Computed values

According to PET-OMat-S (machine-learned potential), Co3Pd3In2Bi2 (space group Pmm2) has a V/N of 19 Å³/atom.

At the LAK level, ordered Hf0.5Zr0.5O2 (space group Cmmm) (+3% uniaxial deformation along [001], cell otherwise fixed) shows a computed Eg^dir of 4.031 eV.

At the GGA-PBE level, RbNaTa2O6 (space group P4/mmm) (remark: doubtful) shows an electron band mass of 0.41 m₀.

At the SevenNet-0 (machine-learned potential) level, alpha-lead fluoride (space group Pnma) (biaxial ε∥ = +0.5%, (010) plane) shows an energy relative to the unstrained structure of 0.163 meV/atom and an average in-plane stress (tensile positive) of 0.303 GPa.

According to HSEsol, a two-dimensional (2D) nanosheet of KBiCl4 has a computed Eg^dir of 3.797 eV.

According to GGA-PBEsol, wolframite-type scandium tantalate (space group P2/c) (biaxial ε∥ = -1.5%, (001) plane) has an energy relative to the unstrained structure of 5.184 meV/atom and an average in-plane stress (tensile positive) of -4.899 GPa.

According to r2SCAN meta-GGA, W3Re (space group R-3m) (using the W3Mn cell parameters) has a computed band-gap energy of 0.0 eV. Experimentally, unstrained W3Re (A15, Pm-3n) has a band gap of 0 eV (a metal, no gap).

According to SevenNet-l3i5 (machine-learned potential), ZrMoN2 (space group P-6m2) has a V/N of 11 Å³/atom.

According to HSE06 hybrid DFT, ordered RuGe0.5Si0.5 (space group P2_1) (+0.75% uniaxial strain parallel to [010]) (remark: doubtful: the step to a band edge, which was taken from another method's bands, may not hold here) has a computed band-gap energy of 0.6 eV. When unstrained RuGe0.5Si0.5 (alloy, P213) is measured, the band gap is 0.2 eV (electrical transport).

At the GGA-PBEsol level, TaSi2C2Sn (space group P3m1) shows an electronic density of states near the Fermi level (within about 0.2 eV) of 0.529 states/eV per atom.

According to MACE-MPA-0 (machine-learned potential), Al2B2N3P (space group Amm2) has a min. optical phonon freq. at Γ (imag. as negative) of -124.8 cm-1.

At the HSE06@PBE level, trigonal K1.5Na0.5SeO4 shows a computed Eg^dir of 5.975 eV.